DFT results

α-SnS (space group Pnma), +1.6% biaxial strain in the (001) plane, other dimensions held | LAK | hole mass (harmonic mean over directions): 0.699 m_e; vs experiment: unstrained SnS (orthorhombic, Pnma): hole mass = 0.95 m_e (density-of-states)
CaMg2Ge2 (space group I4/mmm) | PET-OMat-S (machine-learned potential) | energy of formation: -0.41 eV/atom
ZnAl2Se2S2 (space group P-4, #81) | r²SCAN | energy of formation: -1.10 eV/atom
Sn3Hg3Se2Te4 (space group Cm, #8) | MS0 | density of states within about 0.4 eV of the Fermi level: 0.385 states/eV per atom
MnRh2WO8 (space group Cmmm, #65), -1.2% (100) biaxial strain | PBEsol+DMFT | largest lasting moment of a d shell in the paramagnet: 2.984 μB | largest instantaneous moment of a d shell: 3.158 μB
Rh3PO7 (space group R3m, #160) | SevenNet-0 (machine-learned potential) | volume: 12.4 Å³/atom
PtPdCu3 (space group Imm2, #44), cell parameters taken from PtPdNi3 | HSE06 | density of states within about 0.2 eV of the Fermi level: 0.302 states/eV per atom
ordered RuGe0.5Si0.5 (space group P21, #4), +2.4% (010) biaxial strain | r²SCAN (remark: doubtful: the gap is so narrow that the bands may be crossed or inverted) | calculated smallest direct gap: 0.228 eV; vs experiment: unstrained RuGe0.5Si0.5 (alloy, P213): band gap = 0.2 eV (electrical transport)
Ti2Ta5 (space group R-3m, #166) | r²SCAN | volume: 17.8 Å³/atom
lithium orthoarsenate (space group P-43n, #218), -3% (001) biaxial strain | r²SCAN | volume: 9.8 Å³/atom
LiLa2RuO6 (space group C2/m, #12), -3.6% (001) biaxial strain | SevenNet-l3i5 (machine-learned potential) | volume: 12.0 Å³/atom; vs experiment: unstrained LiLa2RuO6 (P21/c): volume = 12.20 Å³/atom (diffraction)
KAu2P (space group I-42d, #122), -1.5% (001) biaxial strain | PBEsol | hole mass (harmonic mean over directions): 0.149 m_e | energy relative to the unstrained cell: 1.249 meV/atom | mean in-plane stress, positive in tension: -0.442 GPa